Simulation summary

formula	space group	case	method	remark	result	observed
Ni3AgIn6	P3m1	-	PET-MAD-S 1.6 (machine-learned potential)	-	volume 19 Å³ per atom	-
antifluorite sodium selenide	#225	ε<sub>biax</sub> = +1% in the (110) plane	GLLB-SC	doubtful	hole mass (harmonic mean over directions) 1.287 m_e	-
MgSnGe<sub>2</sub>O<sub>4</sub>	#107	at a pressure of 2 GPa	rev-vdW-DF2	-	volume 15 Å³ per atom	-
ordered Hf<sub>0.5</sub>Zr<sub>0.5</sub>O<sub>2</sub>	-	nanosheet, uniaxially strained in-plane by -1%, normal to a shortest lattice vector	HSE06@PBE	-	ionization energy 9.1 eV	-
Na<sub>5</sub>CoSO<sub>2</sub>	#123	-1.5% biaxial strain in (001), no Poisson relaxation	PBE0	-	magnetic moment 0.2 μB per atom	-
BaFe2PAs	I4mm	-1.5% biaxial strain in the (110) plane	PET-MAD-S 1.6 (machine-learned potential)	-	energy relative to the unstrained cell 4.884 meV/atom; mean in-plane stress, positive in tension -2.764 GPa	-
ordered Mg<sub>0.4</sub>Zn<sub>0.6</sub>S<sub>0.8</sub>Se<sub>0.2</sub>	#160	lattice parameters set to Cd<sub>2</sub>Zn<sub>3</sub>S<sub>4</sub>Se values	GGA-PBEsol	-	static dielectric constant 9	-
zinc metastannate	#155	initial space group R32	HSE06@PBE	-	calculated band gap 3.0 eV	ZnSnO3 (R-3): optical gap 3.7 eV (at an unstated temperature, by optical absorption)
orthorhombic tridymite (silica)	#20	ε<sub>biax</sub> = -2% in the (001) plane	PBE+D3(BJ)	-	energy relative to the unstrained cell 2.863 meV/atom; mean in-plane stress, positive in tension -1.707 GPa	-
Ga<sub>7</sub>P<sub>4</sub>As<sub>2</sub>Sb	#160	-1.5% uniaxial strain parallel to [0001]	GGA-PBE	-	volume 23 Å³ per atom	-
Fe<sub>3</sub>NiB<sub>2</sub>	#63	ε<sub>biax</sub> = -2% in the (001) plane	PET-OMat-S (machine-learned potential)	-	energy relative to the unstrained cell 8.739 meV/atom; mean in-plane stress, positive in tension -7.731 GPa	-
Ta<sub>3</sub>Mo<sub>3</sub>N<sub>4</sub>	#99	+1% uniaxial strain parallel to [110]	r2SCAN meta-GGA	-	volume 12 Å³ per atom	-
ordered Sn<sub>0.5</sub>Si<sub>0.5</sub>O<sub>2</sub>	#65	lattice parameters set to GeSiO<sub>4</sub> values	GGA-PBEsol	-	static dielectric constant 10	-
Sr2NiMoO6	Fm-3m	-1% biaxial strain in the (001) plane	GGA-PBEsol	-	largest spin moment on one atom 1.550 μB; energy relative to the unstrained cell 2.336 meV/atom; mean in-plane stress, positive in tension -2.976 GPa	unstrained Sr2NiMoO6 (I4/m): ordered moment 1.92 μB (for Ni, 2 K, neutron powder diffraction)
La<sub>2</sub>WO<sub>6</sub>	#19	+1% uniaxial strain parallel to [010]	r2SCAN meta-GGA	-	energy relative to the unstrained cell 0.448 meV/atom; uniaxial stress, positive in tension 1.289 GPa	-
HfTiO4	Pmmm	+1.5% uniaxial strain along [010]	r2SCAN meta-GGA	doubtful	electron effective mass 1.06 electron masses	-
ordered CdS<sub>0.2</sub>Se<sub>0.6</sub>Te<sub>0.2</sub>	#44	-	PET-OMat-S (machine-learned potential)	-	shear modulus (Hill average) 15.38 GPa; Young's modulus (Hill average) 41.30 GPa; Poisson's ratio (Hill average) 0.343; longitudinal speed of sound in a polycrystal 3.500 km/s; transverse speed of sound in a polycrystal 1.711 km/s; elastic Debye temperature 183.5 K	-
PbHgSe2	R-3m	at 1 GPa	r2SCAN meta-GGA	-	volume 26 Å³ per atom	-
scandium niobate	#4	-	GGA-PBE	doubtful	hole mass (harmonic mean over directions) 1.691 m_e	-
AlBAs<sub>2</sub>	-	nanosheet	rSCAN	-	electron affinity 3.6 eV	-
germanium difluoride	#62	ε<sub>biax</sub> = -1.5% in the (001) plane	PBE+D3(BJ)	-	energy relative to the unstrained cell 1.316 meV/atom; mean in-plane stress, positive in tension -0.656 GPa	-
tin hafnium ruthenium oxide Sn₂HfRuO₆	P4/mmm	at p = 4 GPa	GGA-PBEsol	-	density of states within about 0.2 eV of the Fermi level 0.383 states/eV per atom; spin polarisation near the Fermi level 8.90 %; largest spin moment on one atom 0.650 μB	-
Sc<sub>5</sub>YN<sub>6</sub>	#12	-	r2SCAN meta-GGA	-	formation energy -2.1 eV per atom	-
ordered Hf<sub>0.5</sub>Zr<sub>0.5</sub>GeO<sub>4</sub>	#82	-	GGA-PBE	doubtful: it includes the strain energy of another functional's geometry	formation energy -2.5 eV per atom	-